When TaW2Mo (space group Imm2) is calculated with r²SCAN (remark: doubtful: differences from other cells or methods may come from unequal k-meshes, smearings or other settings; without LO-TO splitting), the highest Γ-point phonon frequency is 250 cm⁻¹.
We ran GGA-PBEsol on Mg3STe2 (space group Imm2) and found that its mean atomic volume is 29 A^3/atom.
When Au6SnSb (space group Fm-3m) is calculated with DFT-LDA, the computed band gap is 0.0 eV.
When ScAu2Cd (space group Fm-3m) (keeping the CeAu2Cd lattice) is calculated with HSE, the density of states within about 0.2 eV of the Fermi energy is 0.499 states/eV per atom and the average electron speed at the Fermi level is 7.921 10⁵ m/s.
When SrGaAlS4 (space group P4/nbm) is calculated with HSE, the mean atomic volume is 24 A^3/atom.
We ran HSE on BaIrSiO6 (space group P312) (remark: doubtful) and found that its computed band gap is 1.0 eV.
We ran r²SCANh on BeZn3S4 (space group P3m1) and found that its computed minimum vertical band gap is 3.886 eV.
We ran GGA-PBEsol on CuBC4N4 (space group P-43m) (-2.4% (001) biaxial strain, out-of-plane dimension fixed) (remark: without LO-TO splitting) and found that its highest Γ-point phonon frequency is 2309 cm⁻¹.
When ordered Mg0.5Hg0.5SiSb2 (space group I-4) is calculated with r²SCAN, the ρ is 5.263 g/cm^3, the mean nearest-neighbour (NN) spacing is 2.652 Å, the unit-cell parameter a is 6.352 Å, the length of lattice vector c is 12.02 Å and the mean distance d_avg of the 4 nearest atoms from the Sb site is 2.706 Å.
We ran OFR2 on Fe7Ga (space group I4/mmm) (+1.5% biaxial strain in the (110) plane) and found that its density of states within about 0.2 eV of the Fermi energy is 0.529 states/eV per atom, its DOS spin polarization near E_F is -20.95 % and its maximum local spin moment is 2.481 μB.
We ran HISS on PbSi4C (space group Imm2) and found that its computed band gap is 0.0 eV.
We ran GGA-PBEsol on GaZn2SbSO5 (space group P1) and found that its isotropic aggregate V_S is 2.939 km/s and its elastic Debye temperature θ_D is 425.3 K.
We ran r²SCAN on Ni7Cu (space group Fm-3m) (on the lattice of Pd7Cu) and found that its mean nearest-neighbour (NN) spacing is 2.740 Å and its mean distance d_avg of the 12 nearest atoms from the Ni site is 2.740 Å.
We ran LAK on Sc3Ir2Ag (space group P4/mmm) and found that its computed band gap is 0.0 eV.
We ran HSE on rhombohedral BiFeO3 (space group R3c) (+2% biaxial strain in the (10-10) plane, other dimensions held) and found that its mean nearest-neighbour (NN) spacing is 1.995 Å, its min. O–1NN distance is 1.944 Å and its d_max from O to its first coordination shell is 2.680 Å.
We ran HSE03+SOC on HfZr5C3N3 (space group P3m1) (keeping the HfNb5C3N3 lattice) and found that its computed band gap is 0.0 eV.
We ran DFT-LDA on SnPbInI7 (space group Cm) and found that its effective mass of electrons is 0.63 mₑ.
We ran GGA-PBEsol on Rh3Zn2Sb (space group P-3m1) and found that its lowest optical phonon frequency at Γ (imaginary shown as negative) is 111.0 cm⁻¹, its ρ_ab (phonon-limited, 300 K) is 20.47 uOhm cm, its ρ_ph(300 K) along c is 17.73 uOhm cm, its electron-phonon coupling strength λ is 0.337 and its electron mean free path at 300 K is 10.05 nm.
When SnCSi3 (space group Cm) is calculated with LAK (remark: doubtful: it includes the strain energy of another functional's geometry), the formation energy is 0.4 eV per atom.
We ran PET-MAD-S 1.6 (machine-learned potential) on TlZnF3 (space group Pm-3m) and found that its formation energy is -2.4 eV per atom.
We ran SevenNet-0+D3(BJ) (machine-learned potential) on KCdSbCl6 (space group P312) and found that its arithmetic mean of the Voigt and Reuss shear moduli is 4.53 GPa, its Young's modulus (Voigt–Reuss–Hill average) is 12.60 GPa, its C11 is 30.87 GPa, its C12 is 22.70 GPa, its C13 is 14.18 GPa and its C33 is 19.13 GPa.
We ran GGA-PBEsol on Hf2V2N3 (space group Imm2) and found that its density of states within about 0.2 eV of the Fermi energy is 0.545 states/eV per atom, its arithmetic mean of the Voigt and Reuss shear moduli is 129.7 GPa, its Young's modulus (Voigt–Reuss–Hill average) is 330.9 GPa, its isotropic Poisson ratio (VRH) is 0.276, its polycrystalline longitudinal elastic wave velocity v_l is 6.308 km/s and its isotropic aggregate V_S is 3.511 km/s.
We ran HSE06+D3 on BiSBr (space group P21/m) and found that its mean atomic volume is 32 A^3/atom. Experimentally, BiSBr (Pnma) has a volume of 26.00 Å³/atom (diffraction).
We ran HSE on HfTiN2O (space group I4mm) (+1.6% (110) biaxial strain, out-of-plane dimension fixed) and found that its computed minimum vertical band gap is 2.455 eV.